crystal  space group  case  functional  remark  result  experimental value
B1 indium nitride  -  +0.8% strain applied along the [001] axis  GFN1-xTB (tight binding)  -  lowest optical-branch frequency at the BZ center (negative for an imaginary mode) 237.4 cm-1  -
B2 AlPd  -  +1.6% strain applied along the [110] axis  PET-OMAD-S (machine-learned potential)  -  lowest optical-branch frequency at the BZ center (negative for an imaginary mode) 224.2 cm-1  -
ordered In0.5Al0.5P  P-4m2  -2% strain applied along the [001] axis  MACE-MPA-0 (machine-learned potential)  -  lowest optical-branch frequency at the BZ center (negative for an imaginary mode) 110.0 cm-1  -
cadmium bromide  -  two-dimensional crystal, in the CdCl2 lattice  PET-MAD-S 1.6 (machine-learned potential)  -  lowest optical-branch frequency at the BZ center (negative for an imaginary mode) 74.80 cm-1  -
YInN2 (yttrium indium nitride)  P-3m1  -  DFT-PBEsol  -  lowest optical-branch frequency at the BZ center (negative for an imaginary mode) 62.44 cm-1  -
alpha-cristobalite silica  P41212  -0.5% strain applied along the [001] axis  DFT-PBE  -  lowest optical-branch frequency at the BZ center (negative for an imaginary mode) 43.25 cm-1  -
Al5 As3 Ga1 P3  P3m1  (0001) in-plane biaxial strain of +2%, no out-of-plane cell relaxation  DFT-r2SCAN  -  lowest optical-branch frequency at the BZ center (negative for an imaginary mode) 52.72 cm-1; mean electronic dielectric constant ε∞ 8.306; orientationally averaged refractive index in the long-wavelength limit 2.882  -
ordered Ge0.25Si0.75  Pmc21  shear strain of +4.5% between the [001] and [100] directions  Tersoff (force field)  -  lowest optical-branch frequency at the BZ center (negative for an imaginary mode) 119.8 cm-1  -
PbHgS2  R-3m  at 2 GPa  PET-OMAD-S (machine-learned potential)  -  lowest optical-branch frequency at the BZ center (negative for an imaginary mode) 61.29 cm-1  -
KGdO2 (potassium gadolinium oxide)  R-3m  -  DFT-PBEsol  -  lowest optical-branch frequency at the BZ center (negative for an imaginary mode) 98.16 cm-1  -
molybdenum diselenide  -  two-dimensional crystal  r²SCAN+rVV10  -  lowest optical-branch frequency at the BZ center (negative for an imaginary mode) 168.0 cm-1  -
ReTcO6 (rhenium technetium oxide)  P4/mmm  -  optB88-vdW  -  lowest optical-branch frequency at the BZ center (negative for an imaginary mode) -69.80 cm-1  -
Y2ZnO4 (yttrium zinc oxide)  R3m  -  MACE-MPA-0 (machine-learned potential)  -  lowest optical-branch frequency at the BZ center (negative for an imaginary mode) 79.74 cm-1  -
ordered TiTe0.25Se0.75  P-6m2  -  DFT-PBE  -  lowest optical-branch frequency at the BZ center (negative for an imaginary mode) 93.83 cm-1  -
ordered Cd0.5Zn0.5S  R3m  (10-10) in-plane biaxial strain of -1.5%, no out-of-plane cell relaxation  PET-OMat-S (machine-learned potential)  -  lowest optical-branch frequency at the BZ center (negative for an imaginary mode) 51.12 cm-1  -
cubic zirconia  -  -  PET-OMat-S (machine-learned potential)  -  lowest optical-branch frequency at the BZ center (negative for an imaginary mode) 224.2 cm-1  -
hexagonal-diamond Ge  P63/mmc  -0.75% uniaxial strain along [11-20]  PET-OMAD-S (machine-learned potential)  -  lowest optical-branch frequency at the BZ center (negative for an imaginary mode) 59.58 cm-1  -
marcasite-type iron diselenide  -  -  DFT-r2SCAN  -  lowest optical-branch frequency at the BZ center (negative for an imaginary mode) 152.3 cm-1  -
intermetallic IrCo2  P-3m1  -  MACE-MPA-0 (machine-learned potential)  not the ground state  lowest optical-branch frequency at the BZ center (negative for an imaginary mode) 96.12 cm-1  -
Al1 Ga1 N1 P1  P3m1  +3% strain applied along the [0001] axis  DFT-PBEsol  -  lowest optical-branch frequency at the BZ center (negative for an imaginary mode) 117.5 cm-1  -
TiMoN2  P-6m2  -  WC  -  lowest optical-branch frequency at the BZ center (negative for an imaginary mode) 160.4 cm-1  -
AgNaSe (silver sodium selenide)  Pnma  -  PET-OMat-S (machine-learned potential)  -  lowest optical-branch frequency at the BZ center (negative for an imaginary mode) 33.84 cm-1  -
alpha-germanium telluride  -  (10-10) in-plane biaxial strain of -2.4%, no out-of-plane cell relaxation  DFT-PBEsol  -  lowest optical-branch frequency at the BZ center (negative for an imaginary mode) 58.48 cm-1  -
titanium orthosilicate  F-43m  -  DFT-PBE  -  lowest optical-branch frequency at the BZ center (negative for an imaginary mode) 25.41 cm-1  -
ordered CdSe0.5Te0.5  P3m1  (11-20)-plane biaxial strain: -1%  DFT (LDA)  -  lowest optical-branch frequency at the BZ center (negative for an imaginary mode) 26.70 cm-1  -
titanium aluminide  P4/nmm  -0.5% strain applied along the [100] axis  MEAM (force field)  -  lowest optical-branch frequency at the BZ center (negative for an imaginary mode) 90.17 cm-1  -
FeOCl-type zirconium nitride chloride  -  -  PBE+D3(BJ)  -  lowest optical-branch frequency at the BZ center (negative for an imaginary mode) 77.64 cm-1; mean electronic dielectric constant ε∞ 5.476; orientationally averaged refractive index in the long-wavelength limit 2.340  ZrNCl (R-3m): electronic permittivity = 5 (in the basal plane, optical reflectivity)
wurtzite ZnSe  P63mc  -  PET-MAD-S 1.6 (machine-learned potential)  -  lowest optical-branch frequency at the BZ center (negative for an imaginary mode) 54.58 cm-1  -
magnesium telluride  P63mc  -  MACE-MPA-0+D3(BJ) (machine-learned potential)  -  lowest optical-branch frequency at the BZ center (negative for an imaginary mode) 26.99 cm-1  -
YRh3C (yttrium rhodium carbide)  Pm-3m  +1.5% strain applied along the [111] axis  DFT (LDA)  -  lowest optical-branch frequency at the BZ center (negative for an imaginary mode) 95.11 cm-1  -
CoNiB2 (cobalt nickel boride)  P4/mmm  -  PET-OMat-S (machine-learned potential)  -  lowest optical-branch frequency at the BZ center (negative for an imaginary mode) -70.04 cm-1  -
InCl3  -  sheet, on the lattice of InBr3  BLYP  -  lowest optical-branch frequency at the BZ center (negative for an imaginary mode) 55.08 cm-1  -